DFT results

[GGA-PBEsol] F6 Ge1 Na1 Tl1 (F-43m), (110) slab, t_film = 8.8 Å: valence band maximum below the vacuum level = 7.55 eV
[GGA-PBEsol] Cr1 Cu2 S8 Ti3 (R-3m): ΔEf = -1.09 eV atom⁻¹
[GGA-PBE] ordered InSb0.25As0.75 (P-43m): ρ_calc = 5.346 g/cc, average nearest-neighbor distance = 2.715 Å, a-axis lattice constant = 6.302 Å, As–neighbour distance averaged over the 4 closest atoms = 2.701 Å, Sb–neighbour distance averaged over the 4 closest atoms = 2.817 Å
[HSE06@PBE] alpha-alane (AlH3), (11-20) slab, t_film = 9.0 Å: computed smallest direct gap = 3.373 eV [observed: bulk AlH3 (R-3c): optical gap = 3.72 eV (powder, UV-vis diffuse reflectance absorption edge)]
[r²SCAN] Mo1 Re1 S2 Te2 (Imm2), N atom occupying a S lattice site (next to 2 Mo and 1 Re), on 1 of 8 sublattice sites: density of electronic states g(E) within roughly 0.4 eV on either side of the Fermi level = 0.404 states/eV per atom
[GGA-PBE] Al1 Ga3 In4 O12 (R3): mean atomic volume = 11.5 A^3/atom
[GGA-PBEsol] Ta, thin (110)-oriented layer, ≈14 Å thick, Ta → Mo substitution at the outermost Ta sites: work function = 4.52 eV
[PBE+D3] RbNaO2 (Pmmn): mean atomic volume = 17.7 A^3/atom
[PBE0@PBE] Mg5 O6 Zn1 (P31m): computed maximum gap around the Fermi energy = 5.465 eV, computed energy gap between occupied and unoccupied states = 5.465 eV
[PBE+D3] Au1 Cu1 Sb1 (Pmm2), neutral Sb self-interstitial, 24 atoms per supercell: density of electronic states g(E) within roughly 0.4 eV on either side of the Fermi level = 0.349 states/eV per atom
[HSE06@PBE] ordered ZnSe0.5Te0.5 (Pmn21), (100) slab, t_film = 4.1 Å: computed E_gap = 3.62 eV [observed: bulk ZnSe0.5Te0.5 (alloy, F-43m): band gap = 2.12 eV]
[GGA-PBEsol] ordered HgTe0.25Se0.75 (P-43m): maximum zone-centre vibrational frequency of the computational cell = 163.3 cm⁻¹, energy of mixing ΔE_mix (reference states: HgTe and HgSe, both in space group F-43m) = 7.761 meV per atom
[PET-OMat-S (machine-learned potential)] wurtzite GaP (P63mc), neutral P-site vacancy, 36-atom simulation cell, Ga-rich chemical potentials: E_form = 2.30 eV
[r2SCAN+rVV10] Mo1 N2 Ta1 (P3m1), P atom occupying a N lattice site (site 2 of 4), on 1 of 16 sublattice sites (remark: doubtful: it includes the strain energy of another functional's geometry): substitutional energy = 1.63 eV
[MACE-MPA-0 (machine-learned potential)] Co1 Ni1 Pt2 (Pmmm), (110) slab, t_film = 8.6 Å: surface energy per unit area = 1.77 J m-2
[r²SCAN] NiAs-type SnCu (P63/mmc), (10-10) surface, 10.7 Å film: work function = 4.51 eV
[GGA-PBEsol] Cr1 Hf1 N3 Ti1 (I4mm), (110) slab, t_film = 8.6 Å: density of electronic states g(E) within roughly 0.2 eV on either side of the Fermi level = 0.253 states/eV per atom, spin polarisation in the vicinity of the Fermi level = -18.80 %, maximum atom-resolved spin moment = 2.590 μ_B
[r2SCAN+D3(BJ)] 2H-WS2 (P63/mmc), nanosheet, N = 4 layers: electron affinity = 4.01 eV [observed: WS2 (R3m): electron affinity = 3.62 eV (film, 1 layer, inverse photoemission with UPS)]
[TASK] O2 Te1 Y2 (I4/mmm): mh* (harmonic average over directions) = 0.433 m_0
[LDA] 1T-PtSe2 (P-3m1), nanosheet, N = 4 layers (remark: doubtful): density of electronic states g(E) within roughly 0.2 eV on either side of the Fermi level = 0.193 states/eV per atom
[rev-vdW-DF2] ordered W0.5Mo0.5O3 (Amm2), nanosheet, N = 2 layers (remark: doubtful): work function = 8.91 eV
[GGA-PBEsol] Mg3CdO4 (Pm-3m): shear modulus (VRH average) = 96.28 GPa, polycrystalline Young's modulus (Hill) = 238.7 GPa, energy of mixing ΔE_mix (reference states: CdO and MgO, both in space group Fm-3m) = 109.7 meV per atom, Poisson's ratio νH in the Hill approximation = 0.239, speed of sound (longitudinal, polycrystalline) = 7.633 km s⁻¹, polycrystalline transverse sound velocity = 4.467 km s⁻¹
[PET-OMAD-S (machine-learned potential)] MnP-type PtSi, (100) slab, t_film = 5.7 Å: surface energy per unit area = 1.63 J m-2
[GGA-PBEsol] ordered Sn0.2Si0.8C (P3m1), Sb atom occupying a Si lattice site (site 1 of 4), on 1 of 16 sublattice sites: a-axis lattice constant = 3.201 Å, c-axis length = 13.12 Å, ⟨dNN⟩ (dopant site, 4-fold coordination) = 2.097 Å, relative change in volume per atom = 2.105 %
[PBE+D3] ordered Cd0.25Hg0.75Te (P-43m): energy of mixing ΔE_mix (reference states: CdTe and HgTe, both in space group F-43m) = 3.562 meV per atom
[revTPSS] Al1 As3 Ga2 (Imm2), (010) slab, t_film = 12.2 Å: electron affinity = 4.17 eV
[HSE06@PBE] ordered Si0.5Ge0.5 (Pmma), (001) slab, hydrogen-terminated film, 11.0 Å thick: valence band maximum below the vacuum level = 5.09 eV
[GGA-PBEsol] Ag3 Cu1 Li4 S4 (I-42m): ΔEf = -0.69 eV atom⁻¹
[GGA-PBEsol] ordered In0.5Ga0.5Te (R-3m), (11-20) slab, t_film = 8.5 Å: density of electronic states g(E) within roughly 0.2 eV on either side of the Fermi level = 0.386 states/eV per atom
[r2SCAN+rVV10] C6 Cr1 Ta3 V2 (P-6): computed E_gap = 0.00 eV
[SevenNet-0 (machine-learned potential)] Mg1 O1, (110) slab, t_film = 14.9 Å: surface energy per unit area = 2.14 J m-2 [observed: Mg1 O1 (Fm-3m): mean surface energy = 1.15 J/m² (surface enthalpy, heat of solution)]
[LDA] zinc blende InN, (110) slab, t_film = 7.1 Å: computed smallest direct gap = 0.693 eV [observed: bulk InN (zincblende, F-43m): band gap = 0.61 eV (direct)]